## ordered Ba0.5Sr0.125Ca0.375 [No. 123]
r²SCAN results
a-axis length: 6.814 Å
cell length c: 9.666 Å

## Sc3P2Bi [No. 194]
r²SCAN results
a-axis length: 3.832 Å
cell length c: 20.00 Å

## Pb3O4 [No. 55]
HSE06 results
a-axis length: 7.148 Å
unit cell dimension b: 9.945 Å
cell length c: 3.439 Å

## ordered Sn0.4Ge0.6 [No. 8], Mn-on-Sn substitution (Mn_Sn) (next to 3 Ge and 1 Sn), 1 in 12
r²SCAN results
a-axis length: 7.361 Å
unit cell dimension b: 21.36 Å
cell length c: 4.197 Å
average bond length at the dopant site (4 nearest neighbors): 2.534 Å
atomic volume change ΔΩ/Ω_0: -1.476 %

## rhombohedral Y2Co17, Pd-on-Co substitution (Pd_Co) (14-fold site), 1 in 34
r²SCAN results
a-axis length: 8.309 Å
cell length c: 12.12 Å
average bond length at the dopant site (14 nearest neighbors): 2.673 Å
atomic volume change ΔΩ/Ω_0: 1.239 %

## IrO2 [No. 205], H-on-O substitution (H_O), 1 in 16
r²SCAN results
a-axis length: 4.869 Å
average bond length at the dopant site (3 nearest neighbors): 1.946 Å
atomic volume change ΔΩ/Ω_0: -0.705 %

## CrCo8 [No. 139], Fe-on-Co substitution (Fe_Co) (next to 11 Co and 1 Cr), 1 in 24
r²SCAN results
a-axis length: 7.518 Å
cell length c: 3.527 Å
average bond length at the dopant site (12 nearest neighbors): 2.504 Å
atomic volume change ΔΩ/Ω_0: 0.352 %

## SrNiSn2Ge [No. 107]
r²SCAN results
a-axis length: 4.621 Å
cell length c: 10.58 Å

## Ba3SiO5 [I4/mcm], Ni substituting for Si, 1 in 4
r²SCAN results
a-axis length: 7.285 Å
cell length c: 11.38 Å
average bond length at the dopant site (4 nearest neighbors): 1.796 Å
atomic volume change ΔΩ/Ω_0: 0.516 %

## ordered Ta0.25Nb0.75P [No. 8], W-on-Ta substitution (W_Ta) (site 2 of 2), 1 in 4
r²SCAN results
a-axis length: 11.87 Å
unit cell dimension b: 3.334 Å
cell length c: 13.32 Å
average bond length at the dopant site (6 nearest neighbors): 2.505 Å
atomic volume change ΔΩ/Ω_0: -0.638 %

## Ag2CuSiS4 [No. 82], In-on-Si substitution (In_Si), 1 in 4
r²SCAN results
a-axis length: 5.595 Å
cell length c: 10.53 Å
average bond length at the dopant site (4 nearest neighbors): 2.451 Å
atomic volume change ΔΩ/Ω_0: 2.393 %

## Fr3As [No. 194]
r²SCAN results
a-axis length: 6.498 Å
cell length c: 11.56 Å
crystallographic density D_x: 5.847 g/cm^3
average distance from each atom to its closest neighbor: 3.777 Å
shortest nearest-neighbor distance: 3.752 Å

## Zr2N [No. 141], As-on-N substitution (As_N), 1 in 10
r²SCAN results
a-axis length: 4.600 Å
cell length c: 9.701 Å
average bond length at the dopant site (6 nearest neighbors): 2.507 Å
atomic volume change ΔΩ/Ω_0: 4.231 %

## Sr3Mg3Ga8 [No. 12]
r²SCAN results
a-axis length: 14.52 Å
unit cell dimension b: 10.02 Å
cell length c: 4.475 Å

## Pd13Au3 [No. 38], Zn-on-Pd substitution (Zn_Pd) (site 1 of 7), 1 in 26
PBEsol results
a-axis length: 7.754 Å
unit cell dimension b: 7.856 Å
cell length c: 7.859 Å
average bond length at the dopant site (12 nearest neighbors): 2.732 Å
atomic volume change ΔΩ/Ω_0: -0.314 %

## DyNbO4 [No. 15]
PBEsol results
a-axis length: 7.001 Å
unit cell dimension b: 10.92 Å
cell length c: 5.058 Å
crystallographic density D_x: 7.285 g/cm^3
average distance from each atom to its closest neighbor: 1.954 Å
cell angle beta (conventional cell): 131.2 °
measured: b = 11 Å (diffraction, on the paper's own axes)

## Ag2In2GeSe6 [No. 9], Al-on-Ge substitution (Al_Ge), 1 in 4
r²SCAN results
a-axis length: 12.97 Å
unit cell dimension b: 7.497 Å
cell length c: 12.85 Å
average bond length at the dopant site (4 nearest neighbors): 2.358 Å
atomic volume change ΔΩ/Ω_0: -0.424 %

## B2 RuAl [No. 221], Pb-on-Ru substitution (Pb_Ru), 1 in 16
r²SCAN results
a-axis length: 3.008 Å
average bond length at the dopant site (8 nearest neighbors): 2.792 Å
atomic volume change ΔΩ/Ω_0: 2.588 %

## MgHfZn2 [No. 225], Li-on-Mg substitution (Li_Mg), 1 in 8
r²SCAN results
a-axis length: 6.476 Å
average bond length at the dopant site (8 nearest neighbors): 2.737 Å
atomic volume change ΔΩ/Ω_0: -0.871 %

## AgTl3Te2 [No. 14], Pb-on-Tl substitution (Pb_Tl) (12-fold site), 1 in 12
r²SCAN results
a-axis length: 11.22 Å
unit cell dimension b: 7.480 Å
cell length c: 10.09 Å
average bond length at the dopant site (12 nearest neighbors): 3.577 Å
atomic volume change ΔΩ/Ω_0: -0.705 %

## zeta-Ti4N3
r²SCAN results
a-axis length: 2.992 Å
cell length c: 28.91 Å

## KCdSbCl6 [No. 149]
r²SCAN results
a-axis length: 6.884 Å
cell length c: 6.789 Å
crystallographic density D_x: 2.896 g/cm^3
average distance from each atom to its closest neighbor: 2.703 Å
shortest nearest-neighbor distance: 2.643 Å

## Ca3Cu2Ga9 [No. 71], Si-on-Ga substitution (Si_Ga) (6-fold site), 5.56% Si
r²SCAN results
a-axis length: 4.250 Å
unit cell dimension b: 9.588 Å
cell length c: 12.46 Å
average bond length at the dopant site (6 nearest neighbors): 2.613 Å
atomic volume change ΔΩ/Ω_0: -0.007 %

## Co2ZrSi2 [No. 139], Cd-on-Zr substitution (Cd_Zr), 1 in 5
r²SCAN results
a-axis length: 3.739 Å
cell length c: 9.576 Å
average bond length at the dopant site (16 nearest neighbors): 2.970 Å
atomic volume change ΔΩ/Ω_0: 0.807 %

## Zn4B6O13 [I-43m]
HSE06 results
a-axis length: 7.467 Å
measured: a = 7.475 Å (260 K, diffraction)

## Rh2NiAl3 [No. 123]
r²SCAN results
a-axis length: 2.962 Å
cell length c: 8.714 Å
crystallographic density D_x: 7.501 g/cm^3
average distance from each atom to its closest neighbor: 2.537 Å
shortest nearest-neighbor distance: 2.500 Å

## GaPO2S2 [No. 1], Sb-on-S substitution (Sb_S) (site 1 of 2), 1 in 12
HSE06 results
a-axis length: 5.160 Å
unit cell dimension b: 5.423 Å
cell length c: 5.562 Å
average bond length at the dopant site (2 nearest neighbors): 2.558 Å
atomic volume change ΔΩ/Ω_0: 2.966 %

## orthorhombic Sb2Se3 [No. 62], P-on-Se substitution (P_Se) (3-fold site), 1 in 24
r²SCAN+D3(BJ) results
a-axis length: 12.11 Å
unit cell dimension b: 3.965 Å
cell length c: 11.40 Å
average bond length at the dopant site (3 nearest neighbors): 2.594 Å
atomic volume change ΔΩ/Ω_0: -0.829 %

## Co2AlSi2 [No. 164]
r²SCAN results
a-axis length: 3.893 Å
cell length c: 4.583 Å

## RuAgCuO4 [No. 74]
r²SCAN results
a-axis length: 5.614 Å
unit cell dimension b: 6.010 Å
cell length c: 10.04 Å

## In4GaAl2P7 [No. 44]
r²SCAN results
a-axis length: 4.034 Å
unit cell dimension b: 4.037 Å
cell length c: 40.15 Å

## Ba3SrTa2O9 [P63/m], N substituting for O (5-fold site), 1 in 18
r²SCAN results
a-axis length: 6.107 Å
cell length c: 15.42 Å
average bond length at the dopant site (2 nearest neighbors): 2.182 Å
atomic volume change ΔΩ/Ω_0: 0.429 %